At the PBE+SOC level, tetragonal Cs2Pb2Cl3Br3 (No. 99) (remark: doubtful: it includes the strain energy of another functional's geometry) shows an E_form of -1.57 eV/atom. At the revPBE level, NaAgCl2 (P4/mmm) shows an E_form of -1.10 eV/atom. According to PBE, monoclinic NdFe3B4 (No. 6) has an E_form of -0.20 eV/atom. At the rev-vdW-DF2 level, WV2ReS8 (Pmm2) shows an E_form of -0.97 eV/atom. At the PBE level, monoclinic GeSiO4 (No. 3) shows an E_form of -2.19 eV/atom. At the PBEsol level, rhombohedral Fe4GeSi3 (No. 146) shows an E_form of -0.49 eV/atom. At the PW91 level, monoclinic TaNbSb2 (No. 8) (remark: doubtful: it includes the strain energy of another functional's geometry) shows an E_form of -0.05 eV/atom. According to PBEsol, cubic MnTe2 (No. 205) has an E_form of -0.10 eV/atom. Measurements on MnTe2 (Pa-3) find a formation enthalpy of -0.431 eV per atom (at 298 K, from electromotive forces at 300–450 K). At the PBE+D3(BJ) level, trigonal InGa3Se3S (No. 156) shows an E_form of -0.55 eV/atom. According to PBE+U, Sr2LuNi3O8 (P4/mmm) has an E_form of -2.14 eV/atom. At the r2SCAN level, CoNiSi2 (Pmm2) (remark: doubtful: it includes the strain energy of another functional's geometry) shows an E_form of -0.39 eV/atom. At the PBEsol level, orthorhombic Pb2HgTe3 (No. 71) (remark: doubtful: it includes the strain energy of another functional's geometry) shows an E_form of -0.21 eV/atom.